Task: estimate the DFT-PBEsol result for MnFe6 (C2/m, No. 12) (remark: doubtful).
Answer: unit-cell edge length a 8.037 Å, length of lattice vector b 2.423 Å, lattice constant c 7.272 Å, crystallographic density Dx 9.191 g/cm³, mean nearest-neighbour (NN) spacing 2.413 Å and conventional unit-cell parameter β 95.76 deg

Q: What does DFT-PBEsol give for PtCuAl3 (P3m1, No. 156)?
A: The unit-cell edge length a is 4.198 Å, the lattice constant c is 5.029 Å, the crystallographic density Dx is 7.347 g/cm³, the mean nearest-neighbour (NN) spacing is 2.478 Å and the minimum atomic pair distance r_min is 2.447 Å.

Measurements on ZrCuSiAs (P4/nmm) find a = 3.674, c = 9.571 Å.
Q: What does DFT-PBEsol give for ZrCuSiAs (P4/nmm, No. 129)?
A: The unit-cell edge length a is 3.637 Å, the lattice constant c is 9.511 Å, the crystallographic density Dx is 6.804 g/cm³, the mean nearest-neighbour (NN) spacing is 2.572 Å and the minimum atomic pair distance r_min is 2.492 Å.

As measured, Sr4As2O (I4/mmm) has a = 4.831 Å.
Task: estimate the DFT-r2SCAN result for Sr4As2O (I4/mmm, No. 139).
Answer: unit-cell edge length a 4.857 Å and lattice constant c 16.36 Å

Task: estimate the DFT-PBEsol result for SnGeSb2Se2Te3 (Cm, No. 8).
Answer: unit-cell edge length a 13.34 Å, length of lattice vector b 5.909 Å, lattice constant c 9.265 Å and conventional unit-cell parameter β 133.7 deg

Task: estimate the DFT-PBE result for monoclinic GaAlO3.
Answer: unit-cell edge length a 12.28 Å, length of lattice vector b 3.026 Å and lattice constant c 5.765 Å

Q: What does DFT-PBEsol give for Pb substituting for Al (site 1 of 3) in ScAl3N4 (P3m1) (1 in 12)?
A: The unit-cell edge length a is 3.237 Å, the lattice constant c is 10.41 Å, the ⟨d⟩ from the doped site to its 4 NNs is 2.253 Å and the volume change per atom is 4.014 %.

Q: What does DFT (LDA) give for a Re substitutional on Nb (Re_Nb) in KNbO3 (Pm, No. 6) (under +2.25% of biaxial strain in the (001) plane, 1 in 6) (remark: doubtful)?
A: The unit-cell edge length a is 3.878 Å and the ⟨d⟩ from the doped site to its 6 NNs is 1.922 Å.

Q: What does PBE+D3(BJ) give for Pb substituting for Bi in Bi2Sb2SeTe5 (P-1) (1 in 6)?
A: The unit-cell edge length a is 4.291 Å, the length of lattice vector b is 7.393 Å, the lattice constant c is 10.26 Å, the ⟨d⟩ from the doped site to its 6 NNs is 3.139 Å and the volume change per atom is -0.689 %.

Task: estimate the DFT (LDA) result for a Pt substitutional on Co (Pt_Co) in Fe7Co (Im-3m, No. 229) (1 in 4).
Answer: unit-cell edge length a 5.547 Å, ⟨d⟩ from the doped site to its 8 NNs 2.480 Å and volume change per atom 1.873 %

Q: What does DFT-r2SCAN give for In substituting for Cd in CdHgTe2 (P-4m2) (25% In)?
A: The unit-cell edge length a is 4.678 Å, the lattice constant c is 6.618 Å, the ⟨d⟩ from the doped site to its 4 NNs is 2.881 Å and the volume change per atom is 2.266 %.

Task: estimate the DFT-PBE result for a Si substitutional on Ga (Si_Ga) in zinc-blende GaP (F-43m, No. 216) (1 in 16).
Answer: unit-cell edge length a 5.497 Å, ⟨d⟩ from the doped site to its 4 NNs 2.300 Å and volume change per atom -0.409 %